First-principles data

1. Hf5Sn3B (No. 193): r²SCAN net magnetization 0.0 μB/atom
2. BaCuZnF7 (No. 14): Boltzmann equation in r2SCAN+U (remark: without scattering by spins) lattice thermal conductivity anisotropy κ_max/κ_min at 300 K (r2SCAN+U, BTE) 1.22, smallest principal value of the lattice thermal conductivity tensor at 300 K from the Boltzmann transport equation with r²SCAN+U 1.75 W/m-K, r2SCAN+U direction-averaged lattice thermal conductivity κ_L at 300 K 1.91 W/m-K
3. Cu8Si (I4/mmm): r²SCAN atomic volume 12 Å³ per atom
4. GaAl2N3 (Cm): HSE calculated energy band gap 4.7 eV; vs lab value: GaAl2N3 (alloy, P63mc): band gap = 4.87 eV (film, optical transmittance and reflectance)